Calculated properties

Calculations on CuPaCl$_{6}$ (copper protactinium chloride) in R3, no. 146 with HSE yield a theoretical band gap of 2.43 eV. Calculations on HgMnS$_{2}$ (mercury manganese sulfide) in P-4m2, no. 115 with HSE yield a theoretical band gap of 2.00 eV. Calculations on MoGaGe (molybdenum gallium germanide) in I4mm, no. 107 with r²SCAN yield a theoretical band gap of 0.00 eV. Calculations on InS (indium sulfide) in Pnnm, no. 58 with G0W0 with spin-orbit coupling yield a theoretical band gap of 2.37 eV. In the lab, it shows a band gap of 1.9 eV (single crystal, 300 K, optical measurements). With HSE06 with spin-orbit coupling, we obtain for NaSnTeI in Pmm2, no. 25 a theoretical band gap of 0.54 eV. With HSE, we obtain for Ba$_{2}$UO$_{2}$I$_{2}$F$_{4}$ in I4/mmm, no. 139 a theoretical band gap of 3.07 eV. With rev-vdW-DF2, we obtain for SnICl in Pnma a theoretical band gap of 2.32 eV. Calculations on LuMgF$_{5}$ (lutetium magnesium fluoride) in C2/c, no. 15 with HSE yield a theoretical band gap of 9.38 eV. Calculations on pyrite-type NiP$_{2}$ with HSE yield a theoretical band gap of 0.00 eV. Experiment gives NiP2 (C2/c) an optical gap of 0.73 eV (300 K, direct). Calculations on Cs$_{2}$Ba$_{2}$CeO$_{5}$ (cesium barium cerium oxide) in C2, no. 5 with r²SCAN yield a theoretical band gap of 2.53 eV. Calculations on Ca4P2I in R-3m with r²SCAN yield a theoretical band gap of 0.00 eV. With rev-vdW-DF2, we obtain for NbMoTe4 in Cm a theoretical band gap of 0.00 eV. Calculations on TaTe$_{4}$ (tantalum telluride) in P4/mcc, no. 124 with optB86b-vdW yield a theoretical band gap of 0.00 eV. Experiment gives it a band gap of 0 eV (metallic, no gap). Calculations on PdBrCl in P3m1, no. 156 with HSE yield a theoretical band gap of 2.20 eV. With r2SCAN+rVV10, we obtain for NaGeNbO$_{5}$ in Cc, no. 9 a theoretical band gap of 3.65 eV. Calculations on intermetallic Pt$_{2}$AlSn$_{2}$ in P-4m2, no. 115 with GGA-PBEsol yield a theoretical band gap of 0.00 eV.